formula  symmetry  case  functional  remark  result  measured
HfZrTiN$_{3}$ (hafnium zirconium titanium nitride)  P3m1, no. 156  -  AM05  -  density of states within about 0.2 eV of the Fermi level 0.334 states/eV per atom  -
Ge2Ga2S5  P-3m1  -  rev-vdW-DF2  -  density 4.258 g/cm³; mean distance to the nearest neighbour 2.524 Å; lattice constant a 3.659 Å; lattice constant c 14.97 Å; mean distance from the S site to its first shell of neighbours 2.598 Å  -
sodium bromide  F$\bar{4}$3m, no. 216  -  DFT-PBEsol  without LO-TO splitting  highest zone-center phonon 160 cm⁻¹  NaBr (Fm-3m): highest zone-centre phonon 135 cm⁻¹ (film, far-infrared transmission)
orthorhombic CaTiO3  Pnma  -0.5% uniaxial strain along [001]  DFT-PBEsol  -  lattice constant a 5.441 Å; lattice constant b 7.593 Å; lattice constant c 5.304 Å; density 4.121 g/cm³; mean distance to the nearest neighbour 2.021 Å; shortest distance from Ca to its first shell of neighbours 2.315 Å  CaTiO3 (Pnma): a = 5.437 Å (powder XRD, on the paper's own axes); unstrained CaTiO3 (perovskite, Pnma): density 4020 kg/m³
2H-tantalum(IV) sulfide  -  -  PBE+D3(BJ)  -  volume 18.9 Å³ per atom  volume 19.18 Å³/atom (diffraction)
Sr$_{2}$HfTiO$_{6}$ (strontium hafnium titanium oxide)  P4/mmm, no. 123  +2% uniaxial strain along [100]  SevenNet-0 (machine-learned potential)  -  energy relative to the unstrained cell 3.844 meV/atom; uniaxial stress, positive in tension 4.652 GPa  -
intermetallic NiCu$_{4}$  C2/m, no. 12  +0.5% biaxial strain in the (100) plane  DFT (LDA)  -  longest distance from Ni to its first shell of neighbours 2.494 Å; strain normal to the (100) plane -0.497 %  -
VAsCl  P3m1, no. 156  -  PBE+D3(BJ)  -  volume 17.4 Å³ per atom  -